First-principles data

| compound | symmetry | case | experiment | method | remark | formation enthalpy [eV per atom] |
|---|---|---|---|---|---|---|
| HfPbO4 | P-4m2, #115 | - | - | MACE-MPA-0 (machine-learned potential) | - | -2.26 |
| ordered ScSbSe1.5Te1.5 | R3m, #160 | - | - | PBE+D3(BJ) | - | -0.84 |
| B2 AlRu | - | - | formation enthalpy -124.1 kJ/mol (powder, direct synthesis calorimetry) | PBE | - | -0.65 |
| YSc2In2N5 | R-3m, #166 | - | - | PBE | doubtful: it includes the strain energy of another functional's geometry | -0.94 |
| CdMnSeTe | P3m1, #156 | - | - | MACE-MPA-0 (machine-learned potential) | - | -0.41 |
| PdAuSn6Bi2 | P2, #3 | - | - | PET-OMat-S (machine-learned potential) | - | -0.13 |
| InSbS3 | - | nanosheet | - | PBE | - | -0.39 |
| Bh CoPt | - | - | CoPt (P4/mmm): formation enthalpy -26.8 kJ/mol, or -0.139 eV/atom (ordered) | PBEsol | - | -0.02 |
| La2CuZrS6 | Fm-3m, #225 | - | - | PBEsol | - | -1.35 |
| InBN2 | P-6m2 | - | - | rev-vdW-DF2 | - | 1.04 |
| Cd2AsCl | R3m | - | - | rVV10 | doubtful: it includes the strain energy of another functional's geometry | -0.43 |
| HfTi5Si6 | Pmmm, #47 | - | - | PBEsol | - | -0.59 |